{"formula": "FeSrO2", "sg": "P4/mmm, no. 123", "case": "(001) plane strained biaxially by +0.8%", "experiment": "unstrained FeSrO2 (P4/mmm): volume 13.84 Å³/atom (diffraction)", "xc": "WC", "mean atomic volume [Å^3/atom]": 13.1}
{"formula": "SnSi3C2Ge2", "sg": "Cm, no. 8", "xc": "PET-MAD-S 1.6 (machine-learned potential)", "remark": "doubtful: it relaxed to a cell whose proportions differ from the given one's by over 8%", "G_Hill [GPa]": 48.50, "Young's modulus (Voigt–Reuss–Hill average) [GPa]": 126.9}
{"formula": "In2AlAs2Sb", "sg": "Imm2", "case": "-1.2% uniaxial strain along [001]", "xc": "DFT (r2SCAN)", "maximum first-shell bond length around aluminum [Å]": 2.652, "mean lateral strain ε_lat [%]": 0.412}
{"formula": "ZrCl4 (zirconium(IV) chloride)", "sg": "P2/c, no. 13", "case": "external pressure of 6 GPa", "experiment": "ZrCl4 (Pa-3) at ambient pressure: volume 27.48 Å³/atom (diffraction)", "xc": "r²SCAN+D3(BJ)", "mean atomic volume [Å^3/atom]": 22.2}